First-principles data

| formula | space group | case | functional | remark | result | expt. |
|---|---|---|---|---|---|---|
| Cu3SeS | R3 | - | vdW-DF3-opt2 | - | DOS within ~0.4 eV of E_F 0.699 states/eV per atom; mixing energy relative to Cu₃S₂ and Cu₃Se₂ in the R32 structure 3.679 meV atom⁻¹ | - |
| MgLu₃O | Pmmm | - | r2SCAN | - | theoretical density 8.830 g/cm^3; average nearest-neighbor distance 2.535 angstrom; unit-cell parameter a 3.465 angstrom; lattice parameter b 4.568 angstrom; lattice parameter c 6.715 angstrom; ⟨d_NN⟩ (Lu site, 2-fold coordination) 2.350 angstrom | - |
| LaIr₂Ga₂ | I4/mmm | - | HSE06 | - | formation enthalpy -0.87 eV per atom | - |
| WRu₂Ag | Ama2 | using the WRu₂Ir cell parameters | r2SCAN | - | electron-phonon coupling strength λ 0.544; electron MFP at 300 K 3.414 nm | - |
| LaHBr2 | R3m | - | r2SCAN+D3(BJ) | - | V/N 25.6 Å^3/atom | - |
| scheelite lutetium niobate | I4₁/a | - | TASK | doubtful | average electron effective mass 2.54 m0 | - |
| Pb3GeSe4 | R-3m | - | PET-MAD-S 1.6 (machine-learned potential) | - | VRH shear modulus G 25.48 GPa; isotropic Young's modulus in the Voigt–Reuss–Hill (VRH) scheme 65.36 GPa; elastic constant C11 82.40 GPa; elastic constant C12 27.30 GPa; elastic constant C13 39.86 GPa; elastic constant C33 72.29 GPa | - |
| SrPdCuGe₂ | I4̄m2 | external pressure of 12 GPa | r2SCAN | - | (V − V_0)/V_0 -10.39 % | - |
| W2Ru3Al3 | Amm2 | - | PBEsol | - | θ_D^el 402.4 K | - |
| Sr₂AuO₂I | R3̄m | - | PBEsol+D3(BJ) | - | mean electronic dielectric constant ε_∞ 4.223; mean long-wavelength refractive index 2.055; Δn (n_e − n_o) 0.030 | - |
| NaAgHgSiTe₄ | I4̄ | - | LDA | - | directional harmonic mean hole mass ⟨1/m_h*⟩⁻¹ 0.392 m0 | - |
| wurtzite boron phosphide | P6₃mc | - | r2SCAN+D3(BJ) | - | calculated energy gap 1.13 eV | BP (adamantine, F-43m): band gap 2.0 eV (300 K) |
| In₄N₂PSb | P3m1 | using the In₄N₂PAs cell parameters | PET-OMat-S (machine-learned potential) | - | lowest q = 0 optical phonon frequency ν_opt (minus sign if imaginary) 18.23 cm-1 | - |
| CaAuSi3 | I4mm | - | PBEsol | - | intrinsic resistivity at 300 K 22.3 μΩ-cm | - |
| yttrium dialuminide | P6₃/mmc | - | HSE06 | - | calculated energy gap 0.00 eV | YAl2 (Fd-3m): band gap 0 eV (a metal, no gap) |
| thortveitite-type yttrium disilicate | - | under biaxial strain of -2% in the (001) plane | MACE-MPA-0 (machine-learned potential) | - | V/N 13.2 Å^3/atom | unstrained Y2Si2O7 (C2/m): volume 12.91 Å³/atom (100 K, diffraction) |